crystal	space group	case	observed	method	remark	result
BaPdGe3	I4mm	-	-	optB88-vdW	without LO-TO splitting	top zone-centre optical mode 181 cm-1
trigonal ordered Sn₀.₅Ge₀.₅S₀.₅Se₁.₅	P3m1	-	-	r²SCAN+D3(BJ)	-	electron band mass 0.38 mₑ
cubic HgTe	F4̄3m	uniaxial [111] strain of +2%	unstrained HgTe (F-43m): volume 33.70 Å³/atom (diffraction)	rev-vdW-DF2	-	atomic volume 37 Å³ per atom
rhombohedral Al₅N₂P₃	R3m	-	-	mTASK	-	electron band mass 0.27 mₑ